Simulation summary

Calculations on ordered Hf₀.₅Zr₀.₅O₂ (space group Cmmm) ((001) plane strained biaxially by +0.5%) with GGA-PBEsol yield a computed direct gap E_g,dir of 3.480 eV.

Calculations on YScN2 (space group P3m1) with r2SCAN+rVV10 yield a computed direct gap E_g,dir of 0.993 eV.

With GGA-PBEsol, we obtain for TiZrHfGeO₈ (space group I4̄) a computed direct gap E_g,dir of 3.416 eV.

Calculations on Mg2HfZrO6 (space group Fm-3m) with r²SCAN yield a computed direct gap E_g,dir of 1.500 eV.

With PBE0@PBE, we obtain for ordered Ga₀.₇₅Al₀.₂₅As (space group P3m1) ((0001) plane strained biaxially by +1.5%) a computed direct gap E_g,dir of 1.860 eV. In the lab, Ga0.75Al0.25As (alloy, F-43m) shows a band gap of 1.81 eV (film, 300 K, direct, reflectivity).

With r²SCAN, we obtain for Zn₂MgTe₃ (space group Cm) (+1% axial strain in the [100] direction) a computed direct gap E_g,dir of 1.808 eV.

Calculations on ordered Ge₀.₅Si₀.₅O₂ (space group P6₃) (at 12 GPa) with GW (G0W0@PBE) yield a computed direct gap E_g,dir of 7.704 eV.

Calculations on TiHf₂GeO₈ (space group P2/m) with DFT-LDA yield a computed direct gap E_g,dir of 2.144 eV.

With GW (G0W0@PBE), we obtain for Al4Te2SeS (space group P3m1) a computed direct gap E_g,dir of 2.074 eV.

Calculations on GaIn₅P₆ (space group P3m1) with PBE+D3 yield a computed direct gap E_g,dir of 0.352 eV.

With PW91, we obtain for a two-dimensional (2D) nanosheet of ZnSnSSe (in-plane uniaxial ε = -1%, ⊥ shortest lattice translation) a computed direct gap E_g,dir of 0.681 eV.

Calculations on sodium nitrite (space group Imm2) with GW (G0W0@PBE) yield a computed direct gap E_g,dir of 6.760 eV. As measured, NaNO2 (Imm2) has an optical gap of 3.22 eV (77 K, optical absorption onset).

Calculations on Sc₃GaO₆ (space group R3) with HSE yield a computed direct gap E_g,dir of 6.275 eV.

With r2SCAN+SOC, we obtain for HgCdBeSe₃ (space group P3m1) a computed direct gap E_g,dir of 0.554 eV.

With PBE0@PBE, we obtain for ordered Mg₀.₅Zn₀.₅S₀.₂₅Se₀.₇₅ (space group P3m1) ((0001) plane strained biaxially by +1%) a computed direct gap E_g,dir of 3.625 eV.

Calculations on MoCrBiAgO₈ (space group I4̄) with DFT-LDA yield a computed direct gap E_g,dir of 1.385 eV.